First-principles data

Crystal; Space group; Method; Magnetic moment [μB/atom]; experiment
CuFeO2; I213; HSE06; 0.00; CuFeO2 (delafossite, rhombohedral, R-3m): saturation moment per atom 1.25 μB (powder, in a saturating field, 8 K, pulsed-field magnetization)
HfNbCu2; #221; r2SCAN; 0.00; -
YMo4N5; #123; r²SCAN+rVV10; 0.00; -
Ta5Sn4; #83; r2SCAN; 0.00; -